Compound & Space group & System & Method & Calculated min. direct gap [eV] & experiment \\
\hline
YSi2TaO8 & I-4m2 & - & LDA & 3.688 & - \\
Lu2TaPO8 & Cm & - & HSE06+D3(BJ) & 4.965 & - \\
RbLaF4 & R-3m & biaxially strained by -0.8% in the (0001) plane & r2SCAN & 7.424 & - \\
lutetium oxyorthosilicate & P2_1/c & - & PBE & 4.819 & Lu2SiO5 (C2/c): optical gap 6.6 eV (8 K) \\
hafnium orthosilicate & I-4m2 & - & PBE & 4.078 & - \\
GeSiO4 & P321 & - & HSE03 & 5.636 & - \\
zirconium(IV) chloride & P2/c & ε_biax = -3.6% in the (001) plane, all other strains zero & HSE06@PBE & 5.049 & - \\
bismuth oxytelluride & R3m & - & HSE06@PBE & 0.718 & - \\